Measurements on MnH2O2 (CdI2-type layered hydroxide, P-3m1) find a bulk modulus of 37 GPa (high-pressure powder XRD). rev-vdW-DF2 gives MnH2O2 (P-3m1) (fixed MgH2O2 cell) a bulk modulus K of 83 GPa. Measurements on GaAs (F-43m) find a bulk modulus of 74.66 GPa (298 K, isothermal). Tersoff (force field) gives wurtzite GaAs (P63mc) a bulk modulus K of 74 GPa. PET-MAD-S 1.6+D3(BJ) (machine-learned potential) predicts that IrNbS (Pmn2<sub>1</sub>) has a bulk modulus K of 157 GPa. DFT (PBEsol) predicts that Ni2AsBr (P-4m2) has a bulk modulus K of 82 GPa.